DFT results

- C₆H₈N₂ in P2₁/c, at a pressure of 6 GPa: optB88-vdW computed smallest direct gap 2.292 eV
- MgZn5S5Se in P3m1: HSEsol computed smallest direct gap 2.641 eV, hole mass (harmonic mean over directions) 0.451 m_e
- indium germanate in P4₃2₁2: DFT-HSE06 computed smallest direct gap 3.689 eV; vs measured: In2Ge2O7 (C2/m): band gap 4.43 eV
- C₄H₁₁NO₂Te in Pmn2₁, at a pressure of 6 GPa: HLE16 computed smallest direct gap 2.702 eV
- Ba2SrWO6 in C2/m, +2.25% biaxial strain in the (010) plane: r2SCAN0 computed smallest direct gap 5.433 eV
- Pb7S3SeTe3 in R3m: DFT-HSE06 computed smallest direct gap 0.704 eV
- B-Ta2O5 in C2/c: DFT-HSE06 computed smallest direct gap 4.853 eV; vs measured: Ta2O5 (Amm2): band gap 4.0 eV (powder, diffuse reflectance)
- scandium dioxide in C2/m, under biaxial strain of -2.4% in the (001) plane: r2SCAN+D3(BJ) computed smallest direct gap 4.042 eV
- GeBi₆Te₁₀ in R3̄m: rMS-RPBEl computed smallest direct gap 0.554 eV
- sodium copper selenide (NaCu₃Se₂) in R3̄m, cell parameters taken from NaCu₃Te₂: DFT-HSE06 computed smallest direct gap 0.627 eV
- C₂₂H₁₂S₄ in P1̄, at a pressure of 2 GPa: r2SCAN+D3(BJ) (remark: doubtful: the cell isn't fully relaxed) computed smallest direct gap 1.598 eV
- C₂H₂N₆O₄ in P2₁/c, at a pressure of 2 GPa: r2SCAN+D3(BJ) computed smallest direct gap 3.349 eV
- In₂Al₅Sb₆As in R3m, under biaxial strain of -4.5% in the (0001) plane: r2SCAN-L computed smallest direct gap 0.175 eV
- GeSi₂ in P3̄m1, under biaxial strain of +1.2% in the (0001) plane: DFT-PBEsol (remark: doubtful: the gap is so narrow that the bands may be crossed or inverted) computed smallest direct gap 0.223 eV
- MgCdSeTe in R3m, under biaxial strain of -2% in the (101̄0) plane: DFT-HSE06 computed smallest direct gap 1.793 eV, energy relative to the unstrained cell 5.431 meV/atom, mean in-plane stress, positive in tension -1.350 GPa
- TaNO in C2/m, under biaxial strain of -1.6% in the (100) plane: DFT-HSE06 computed smallest direct gap 3.571 eV, energy relative to the unstrained cell 8.441 meV/atom, mean in-plane stress, positive in tension -6.110 GPa; vs measured: unstrained TaNO (C2/m): smallest direct gap 2.59 eV (powder, optical)
- C₁₀H₆Ga₂F₄N₄ in C2/m, +3% [001] uniaxial strain, lateral dimensions fixed: HISS computed smallest direct gap 5.514 eV
- magnesium tin oxide (MgSn₃O₄) in I4mm: DFT (LDA) computed smallest direct gap 1.665 eV
- Cd4OS3 in Pmn21, +3% uniaxial strain along [100], other dimensions held: DFT-HSE06 computed smallest direct gap 1.762 eV, uniaxial stress, positive in tension 2.762 GPa
- CuInSnTeSe₃ in P1, uniaxial [010] strain of +2.4%: GLLB-SC computed smallest direct gap 1.064 eV
- Ag₂MgGeS₄ in I4̄2m, cell parameters taken from K₂MgGeS₄: TASK computed smallest direct gap 2.302 eV
- tantalum cobalt iridium silicide (Ta₂CoIrSi₂) in P4̄m2: DFT (LDA) computed smallest direct gap 0.959 eV
- Mg₃Zn₃Se₄Te₂ in P3m1, cell parameters taken from Mg₃Cd₃Se₄Te₂: r2SCANh computed smallest direct gap 1.587 eV
- C₁₈H₁₂BrN₃O₃ in P1̄: rVV10 computed smallest direct gap 2.032 eV